Computed values

Task: estimate the r2SCAN+U result for NbNpBa₂O₆ in C2/m.
Answer: mean Bader basin volume (Ba) 23.4 Å³, mean Bader basin volume (Np) 17.7 Å³, mean Bader basin volume (Nb) 9.0 Å³ and mean Bader basin volume (O) 14.2 Å³

Task: estimate the r2SCAN meta-GGA result for Pd₉Cr₂Mg in P4/mmm.
Answer: volume 15 Å³ per atom

Task: estimate the r2SCAN meta-GGA result for ZnAu₃Ca₂ in Cm.
Answer: mean Bader charge (Ca) 1.44 e, mean Bader charge (Au) -0.99 e and mean Bader charge (Zn) 0.09 e

Q: What does r2SCAN+rVV10 give for BiLaCa in I4/mmm?
A: The bulk modulus is 39 GPa.

Q: What does r2SCAN meta-GGA give for CaNb2Ru3 in P4/mmm?
A: The elastic constant (C11) is 304 GPa, the elastic constant (C12) is 87.6 GPa, the elastic constant (C13) is 77.1 GPa, the elastic constant (C33) is 212 GPa, the elastic constant (C44) is 58.7 GPa and the elastic constant (C66) is 76.1 GPa.

Task: estimate the r2SCAN+rVV10 result for TlRbGe₂Br₆ in C2/c.
Answer: energy above hull 36 meV/atom, cohesive energy 2.95 eV/atom, density 4.47 g/cm³ and formation energy with spin-orbit coupling -0.913 eV/atom

Q: What does r2SCAN meta-GGA give for AgSe₃ in I4/mmm?
A: The volume is 21 Å³ per atom.

Q: What does r2SCAN meta-GGA give for RhLa₄Ge in P2₁/m?
A: The energy of formation is -0.6 eV per atom.

Q: What does r2SCAN meta-GGA give for Zn₁₂Er in I4/mmm?
A: The energy of formation is -0.2 eV per atom.

Q: What does r2SCAN meta-GGA give for In₃Zn₂Ca₃ in Cmcm?
A: The energy of formation is -0.5 eV per atom.

Q: What does r2SCAN meta-GGA give for AlLa₂CaO in P4/mmm?
A: The shear modulus is 41.1 GPa, the Young's modulus is 102 GPa, the Poisson ratio is 0.24, the density is 4.88 g/cm³, the hydrostatic bulk modulus is 64.9 GPa and the universal anisotropy index is 0.23.

Task: estimate the r2SCAN meta-GGA result for Ni₂ErB₂C in I4/mmm (remark: 4f levels left out).
Answer: theoretical band gap 0.0 eV
Experimentally, it has a band gap of 0 eV (a metal, no gap).

Task: estimate the r2SCAN+U result for EuK₄P₂S₈ in Ibam.
Answer: mean spins with what they induce (Eu) 6.98 μB

Task: estimate the r2SCAN meta-GGA result for Ca₃Si₂N₂ in P2₁/m.
Answer: plasma frequency 2.52 eV, rms Fermi velocity 5.78 ×10⁵ m/s, resistivity times mean free path 44.6 ×10⁻¹⁶ Ω m², lowest plasma frequency 0.60 eV, highest plasma frequency 4.27 eV and resistivity times mean free path along best axis 15.6 ×10⁻¹⁶ Ω m²

Task: estimate the r2SCAN meta-GGA result for PtTi₆Sb in Pm3̄.
Answer: energy of formation -0.6 eV per atom

Q: What does r2SCAN meta-GGA give for KS2AtO8 in C2/m?
A: The electron density of states mass is 11 m_e, the effective density of conduction states at 300 K is 9e+20 per cm³, the distance to the next conduction band is 0.45 eV, the hole mass is 8.1 m_e, the hole density of states mass is 11 m_e and the effective density of valence states at 300 K is 9.7e+20 per cm³.

Task: estimate the r2SCAN meta-GGA result for La2Cu3Zn4Al in P-4m2.
Answer: reflectance (450 nm) 58 %, reflectance (550 nm) 55 %, reflectance (633 nm) 58 % and reflectance (650 nm) 60 %

Task: estimate the r2SCAN meta-GGA result for Bi₂GeO₅ in C2/c.
Answer: elastic constant (C11) 68.0 GPa, elastic constant (C12) 25.3 GPa, elastic constant (C13) 52.5 GPa, elastic constant (C22) 130 GPa, elastic constant (C23) 19.9 GPa and elastic constant (C33) 75.9 GPa

Q: What does r2SCAN meta-GGA give for Ga₂FeSc₆ in P6̄2m?
A: The magnetisation is 0.053 T and the spin polarisation at Fermi level is 40 %.

Q: What does r2SCAN meta-GGA give for Al₂GaGe in R3m?
A: The electrons per atom (filled shells, Ge 4s) is 1.4, the band centre from the Fermi level (filled shells, Ge 4s) is -8.41 eV, the electrons per atom (filled shells, Ge 4p) is 2.8 and the band centre from the Fermi level (filled shells, Ge 4p) is -3.54 eV.

Q: What does r2SCAN+SOC give for HfCuYS₄ in Imma?
A: The valence spin splitting is 0.00 meV, the valence spin splitting coefficient α is 0.00 eV Å, the conduction spin splitting is 0.00 meV and the conduction spin splitting coefficient α is 0.00 eV Å.

Q: What does r2SCAN meta-GGA give for SnAg₂Ca₃ in P3̄m1?
A: The mean Bader charge (Ca) is 1.34 e, the mean Bader charge (Ag) is -1.14 e and the mean Bader charge (Sn) is -1.75 e.

Q: What does r2SCAN meta-GGA give for Mg₃Tb in Fm3̄m?
A: The reflectance (450 nm) is 49 %, the reflectance (550 nm) is 61 %, the reflectance (633 nm) is 53 % and the reflectance (650 nm) is 54 %.

Task: estimate the r2SCAN meta-GGA result for Pt₄RhNi₅ in P4/mmm.
Answer: mean Bader charge (Ni) 0.38 e, mean Bader charge (Rh) -0.20 e and mean Bader charge (Pt) -0.43 e

Q: What does r2SCAN meta-GGA give for Mg8Pt2Ge in C2/m?
A: The energy of formation is -0.5 eV per atom.

Task: estimate the r2SCAN meta-GGA result for Ag₃PdSr₃ in C2/m.
Answer: mean Bader charge (Sr) 1.34 e, mean Bader charge (Pd) -1.05 e and mean Bader charge (Ag) -0.99 e

Q: What does r2SCAN meta-GGA give for AlGaBa₃Si₂ in Imm2?
A: The energy of formation is -0.5 eV per atom.

Q: What does r2SCAN+U give for VOF₂ in C2?
A: The magnetisation is 0.078 T.

Q: What does r2SCAN meta-GGA give for Al₃Pd₄Y in R3̄m?
A: The field gradient Vzz (Y) is -2.77 ×10²¹ V/m² and the field gradient's asymmetry (Y) is 0.00.

Q: What does HSE06 hybrid DFT give for PbGaTeO6 in P-31c?
A: The theoretical band gap with spin-orbit coupling is 0.00 eV.

Q: What does r2SCAN meta-GGA give for ThVO4Cl in C2/m?
A: The volume is 17 Å³ per atom.

Task: estimate the r2SCAN+rVV10 result for LaLiNa₂Cl₆ in R3.
Answer: mean Bader basin volume (Na) 9.2 Å³, mean Bader basin volume (Li) 3.9 Å³, mean Bader basin volume (La) 20.8 Å³ and mean Bader basin volume (Cl) 34.6 Å³